Simulation summary

We ran PBE on ArCaSiF6 in F-43m, cubic and found that its magnetic moment per atom is 0.0 Bohr magnetons per atom. When ScRh3B in P4/m, tetragonal is calculated with r2SCAN, the ΔH_f is -0.7 eV per atom. When elpasolite CLLB in Fm-3m, cubic is calculated with r2SCAN, the computed E_g^dir is 4.38 eV. When AlB2-type CaSi2 in P6/mmm is calculated with r2SCAN, the magnetic moment per atom is 0.0 Bohr magnetons per atom. When La2IrAu3Ga4 in P-4m2 is calculated with r2SCAN, the B_0 is 109 GPa. When NiNbF6 in P-1, triclinic is calculated with r²SCAN+U, the ρ_calc is 4.15 g/cm³ and the energy relative to competing phases is 47 meV atom⁻¹. In experiments on FeCr2S4 (Fd-3m), the volume is 17.83 Å³/atom (diffraction). When FeCr2S4 (iron chromium sulfide) in Fd-3m, cubic is calculated with PBEsol, the average volume per atom is 16 Å³/atom. We ran rev-vdW-DF2 on TlBiSeBr2 in P21/m, monoclinic and found that its ΔH_f is -0.6 eV per atom.